Calculated properties

Within HSE06@PBE, the trigonal In₃P₂As (11-20) surface [P3m1] (6.3 Å film) is found to have a CBM depth below vacuum of 4.39 eV.
A free-standing 2D crystal of As₂Sb₂Br₅ClI₆ was studied in DFT-PBE (remark: doubtful), where its CBM depth below vacuum equals 4.17 eV.
Within DFT (LDA), a free-standing 2D crystal of 1T-HfSe₂ [P-3m1] (1 layer) is found to have a CBM depth below vacuum of 5.28 eV.
Within DFT-r2SCAN, the CsCl-type CsH (1 1 0) surface [Pm-3m] (13.6 Å film) is found to have a CBM depth below vacuum of 0.36 eV.
Within DFT (LDA), a free-standing 2D crystal of γ-InSe (3 layers) is found to have a CBM depth below vacuum of 4.80 eV. Experiment gives InSe (layered, R3m) an electron affinity of 4.45 eV (few layers).
the hexagonal GeO₂ (0001) surface (7.6 Å film) was studied in PBE0@PBE, where its CBM depth below vacuum equals 4.67 eV.
The Ru_Mo defect in a sheet of WMoO₄ (1 in 6) was studied in HSE06@PBE, where its CBM depth below vacuum equals 5.55 eV.
Within DFT-r2SCAN, the rhombohedral CdSnAs₂ (11-20) surface [R-3m] (4.0 Å film) is found to have a CBM depth below vacuum of 3.90 eV. When CdSnAs2 (I-42d) is measured, the electron affinity is 4.9 eV.
A thin film exposing the (110) face of SiO₂ (about 12 Å thick) was studied in DFT (LDA), where its CBM depth below vacuum equals 4.38 eV.
The (001) surface of orthorhombic SrSnO3 [Pnma] (8.7 Å film) was studied in HSE06@PBE, where its CBM depth below vacuum equals 4.58 eV.
Within DFT-r2SCAN, a (0001) film of Li3Bi (about 8 Å thick, with Na for the outermost Li) is found to have a CBM depth below vacuum of 1.51 eV.
A free-standing 2D crystal of TlGaSSe was studied in PBE+D3(BJ) (remark: doubtful), where its CBM depth below vacuum equals 4.76 eV.
The (11-20) surface of CdZnSSe [R3m] (8.0 Å film) was studied in PBE+D3(BJ), where its CBM depth below vacuum equals 3.99 eV.
the trigonal In₂AlP₂As (11-20) surface [P3m1] (8.2 Å film) was studied in RPBE, where its CBM depth below vacuum equals 3.75 eV.
Within DFT-HSE06, a free-standing 2D crystal of 1T-SnSe₂ [P-3m1] (3 layers) is found to have a CBM depth below vacuum of 5.14 eV. Measurements on SnSe2 (P-3m1) find an electron affinity of 5.18 eV (n-type).
Within HSEsol, a free-standing 2D crystal of InGaSSe (remark: doubtful) is found to have a CBM depth below vacuum of 4.42 eV.
Within DFT (LDA), the (110) surface of zinc-blende InAs [F-43m] (10.9 Å film) is found to have a CBM depth below vacuum of 4.48 eV. When the (110) surface of InAs (F-43m) is measured, the electron affinity is 4.9 eV (single crystal, (110) face, photoelectric threshold minus gap).
A free-standing 2D crystal of monoclinic Bi₂Sb₂SeSTe₄ [Cm] (3 layers) was studied in PBE+D3(BJ) (remark: doubtful), where its CBM depth below vacuum equals 5.54 eV.
Within PBE0@PBE, the tetragonal SnS₂ (1 1 0) surface [I-42d] (6.5 Å film) is found to have a CBM depth below vacuum of 4.31 eV. Experiment gives SnS2 (P-3m1) an electron affinity of 4.16 eV (single crystal, 300 K, slight surface contamination, possible band bending, XPS and IPES).
the trigonal BeMgO₂ (11-20) surface [P3m1] (4.5 Å film) was studied in DFT-PBE, where its CBM depth below vacuum equals 2.19 eV.
A free-standing 2D crystal of monoclinic Sb₄Se₃Te₃ [C2/m] (1 layer) was studied in PBE+D3(BJ), where its CBM depth below vacuum equals 4.47 eV.
The (100) surface of InAgTe2 [P-421m] (14.7 Å film) was studied in r2SCAN+D3(BJ), where its CBM depth below vacuum equals 4.23 eV.
the rhombohedral InGaO₃ (0001) surface [R-3] (14.3 Å film) was studied in PBE0@PBE, where its CBM depth below vacuum equals 4.05 eV.
Within DFT (LDA), the (001) surface of Ta3N5 [Cmcm] (5.1 Å film) is found to have a CBM depth below vacuum of 4.63 eV.
Within PBE+D3(BJ), the zinc-blende GaSb (1 1 0) surface [F-43m] (10.7 Å film) is found to have a CBM depth below vacuum of 3.98 eV. In experiments on it, the electron affinity is 4.06 eV (single crystal, (110) face, photoelectric threshold minus gap).
A sheet of ZrSn3Se8 [P-3m1] (2 layers) was studied in DFT (LDA), where its CBM depth below vacuum equals 5.99 eV.
the trigonal Ga₃P₂As (11-20) surface [P3m1] (7.7 Å film) was studied in DFT-PBE, where its CBM depth below vacuum equals 4.11 eV.
A sheet of Ge4SSeTe2 [Pm] (2 layers) was studied in rev-vdW-DF2 (remark: doubtful), where its CBM depth below vacuum equals 4.20 eV.
The (100) surface of HfO2 [P42/nmc] (9.0 Å film) was studied in r2SCAN+D3(BJ)-ATM, where its CBM depth below vacuum equals 1.56 eV. As measured, HfO2 (phase not stated) has an electron affinity of 2.7 eV.
The (010) surface of In2AlPAs2 [Cm] (6.3 Å film) was studied in DFT-r2SCAN, where its CBM depth below vacuum equals 4.57 eV.
Within r2SCAN+rVV10, a free-standing 2D crystal of orthorhombic PbO (2 layers) is found to have a CBM depth below vacuum of 2.20 eV.
the orthorhombic Si₂P₂S (0 1 0) surface [Cmc2₁] (12.5 Å film) was studied in DFT-PBE, where its CBM depth below vacuum equals 4.25 eV.